Compound; Symmetry; Case; Functional; Remark; Result; experimental value
rock-salt TiC; Fm-3m; -1% uniaxial strain along [001]; PBEsol; without LO-TO splitting; highest phonon wavenumber at q = 0 (without LO–TO splitting) 568 cm-1; -
AgP2Ta; R-3m; under 10 GPa; PBEsol; -; average electron speed at the Fermi level 4.135 10⁵ m/s; -
ordered AlP0.25As0.75; P3m1; -; SevenNet-0 (machine-learned potential); -; average volume per atom 22.9 Å3/atom; -
ordered Si0.5Ge0.5; Pmma; -; PW91; -; average volume per atom 22.1 Å3/atom; -
CdCu2O3; P3m1; +1.6% biaxial strain in the (0001) plane; SevenNet-l3i5 (machine-learned potential); -; average volume per atom 13.6 Å3/atom; -
orthorhombic tridymite (O2Si); C222_1; uniaxial [100] strain of +1.5%; non-SCC DFTB (tight binding); -; average volume per atom 14.2 Å3/atom; unstrained O2Si (C2221): volume 15.08 Å³/atom (diffraction)
PtCu5Sn6; C2/m; +3% biaxial strain in the (001) plane; PBEsol; -; "cell parameter a 12.80 Å; cell length b 4.243 Å; unit-cell edge length c 8.500 Å; ρ 8.817 g/cm^3; average nearest-neighbor distance ⟨d_NN⟩ 2.600 Å; shortest Sn nearest-neighbour distance 2.632 Å"; -
MoSe2; -; sheet; WC; -; average electron effective mass 0.50 m₀; -
O4SiTi; Cmmm; -; SevenNet-l3i5 (machine-learned potential); without LO-TO splitting; highest phonon wavenumber at q = 0 (without LO–TO splitting) 794 cm-1; -
GaPSe4; I-4; -1.2% isotropic strain within the (001) plane; PBE; -; average electron effective mass 0.78 m₀; -
CuIrLa2Sb4; P-4m2; -; PBEsol; -; DOS within ~0.2 eV of E_F 0.645 states/eV per atom; -
O4Pb3Sn; Pm; -; HSE06@PBE; -; calculated VBM–CBM gap 2.45 eV; -